| formula | symmetry | case | theory | remark | calculated energy gap [eV] | lab value |
|---|---|---|---|---|---|---|
| tetragonal TaMoCuAl5 intermetallic | P4/mmm | -3% biaxial strain in the (001) plane | optB88-vdW | - | 0.00 | - |
| K5PS4Cl2 | Amm2 | on the lattice of Ag5PS4Cl2 | PBE0@PBE | - | 4.00 | - |
| cubic perovskite lead metagermanate | - | +2% uniaxial strain along [001] | HSE06 | - | 0.76 | PbGeO3 (phase not stated): optical gap 3.94 eV (powder, nanostructure, flower-like microstructures of nanorods 100-300 nm wide, optical absorption edge) |
| tetragonal strontium tungsten oxide Sr2WO4 | I4/mmm | at 6 GPa | r²SCAN+rVV10 | - | 0.00 | - |
| monoclinic vanadium selenide VSe4 | C2/c | - | r2SCAN | doubtful: the gap is so narrow that the bands may be crossed or inverted | 0.03 | - |
| trigonal Si6Ge5Sn | P3m1 | - | HSE06 | doubtful: the step to a band edge, which was taken from another method's bands, may not hold here | 0.71 | - |
| La2AlAs3 | P-6m2 | on the lattice of Y2AlAs3 | PBEsol | - | 0.00 | - |
| Sr2BN2Br | R-3m | -2% biaxial strain in the (0001) plane | r²SCANh | - | 3.74 | - |
| monoclinic tantalum niobium oxide TaNbO5 | Pm | +2% uniaxial strain along [100], other dimensions held | HSE06@PBE | - | 3.77 | - |
| hexagonal MoSSe | P-6m2 | -2.25% biaxial strain in the (0001) plane | GW (G₀W₀@PBE) | - | 1.22 | MoSSe (Janus 1H monolayer, P3m1): optical gap 1.75 eV (monolayer, 77 K, photoluminescence) |
| tetragonal lithium manganese antimonide LiMnSb2 | P4/nmm | on the lattice of MgMnSb2 | AM05 | - | 0.00 | - |
| VMoSe3S | P3m1 | at 1 GPa | PBE+D3(BJ) | - | 0.00 | - |
| A7 antimony | - | +2.4% uniaxial strain along [0001], other dimensions held | PBEsol | - | 0.00 | unstrained Sb (amorphous): band gap 0.1 eV |
| Hf3SiO8 | Cmmm | Pmmm order | HSE06 | - | 4.43 | - |
| RbCdF3 | Pm-3m | -2.25% biaxial strain in the (110) plane, other dimensions held | PBE | - | 3.15 | - |
| trigonal dichromium nitride | P-31m | on the lattice of Ta2N | PBE | - | 0.00 | unstrained Cr2N (Fe2N type, P63/mmc): band gap 0 eV (metallic, no gap) |
| monoclinic ordered Ba1.5Sr0.5OI2 | Cm | - | LDA | - | 3.07 | - |
| wurtzite HgTe | P63mc | -1.5% biaxial strain in the (11-20) plane | SCAN | - | 0.00 | unstrained HgTe (phase not stated): band gap 0.0 eV (zero-gap material) |
| cinnabar-type cadmium telluride | P3121 | - | r²SCAN+D3(BJ) | - | 0.67 | CdTe (F-43m): band gap 1.45 eV (298 K) |
| tetragonal beryllium sulphide | P42/mnm | - | GW (G₀W₀@PBE) | - | 4.82 | BeS (F-43m): band gap 5.5 eV |
| HfTiO4 | P-421m | on the lattice of HfSnO4 | r²SCANh | - | 3.39 | HfTiO4 (orthorhombic, Pbcn): optical gap 3.42 eV (nanostructure, nanocrystalline sputtered film, allowed indirect transition, optical transmission) |
| monoclinic sodium plumbite | C2/c | on the lattice of Ag2PbO2 | revPBE | - | 1.91 | - |
| In3GaAl2N6 | P3m1 | - | PBE0@PBE | - | 1.80 | - |
| monoclinic GeSi2 | C2/m | -1.5% biaxial strain in the (001) plane | GFN1-xTB (tight binding) | - | 0.26 | - |
| orthorhombic ordered Sn0.125Si0.375Ge0.5 | Amm2 | -1.2% uniaxial strain along [010] | HSE06 | - | 0.68 | - |
| SnGeS2 | Cm | - | LDA | - | 0.31 | - |
| Nb3Ru3SnGeSi2 | Pm | - | r2SCAN | - | 0.00 | - |
| tetragonal ordered Sc0.25In0.25Al0.5N | P4/mmm | - | LDA | - | 0.26 | - |
| trigonal scandium indium nitride ScIn2N3 | P3m1 | - | WC | - | 0.68 | - |
| tetragonal Cs3BrI2 | I4/mmm | -1.5% biaxial strain in the (001) plane | B3LYP | - | 5.39 | - |
| HfNiSi | F-43m | -2.25% biaxial strain in the (001) plane | PBEsol | - | 0.64 | - |
| Fe4SeTe3 | P4mm | - | rev-vdW-DF2 | - | 0.00 | - |